Formula	Space group	Case	Theory	Result	experimental value
MgZnO2	Pmn21	-	PBEsol	calculated widest gap near the Fermi level 1.774 eV; calculated gap between filled and empty levels 1.774 eV	MgZnO2 (alloy, P63mc): band gap = 4.5 eV (film)
Mn2AuAl	Pmmm	-	PBEsol	energy of formation -0.05 eV per atom	-
C	Fd-3m	-	PBE0	calculated band gap 6.06 eV	band gap = 5.6 eV (diamond, 0 K)
Al2SiO5	Cmcm	-	MACE-MPA-0 (machine-learned potential)	bulk modulus 222 GPa	Al2SiO5 (sillimanite, Pnma): bulk modulus = 166 GPa
ZrTiN(010) surface	Cmmm	15.4 Å film	PET-OMAD-S (machine-learned potential)	surface energy 2.35 J/m²	-
MnCoP(010) surface	Pnma	5.2 Å film	PBE	work function 4.56 eV	-
zinc-blende GaP(110) surface	F-43m	15.4 Å film	LDA	ionization potential 5.41 eV	ionisation energy = 6.01 eV ((110) face)
LaGaO3	Imma	Ti on the La site (Ti_La), 1 in 6	PBEsol	lattice constant a 5.507 Å; lattice constant b 7.736 Å; lattice constant c 5.402 Å; mean distance from the doped site to its 5 nearest neighbours 2.080 Å; change in volume per atom -1.593 %	-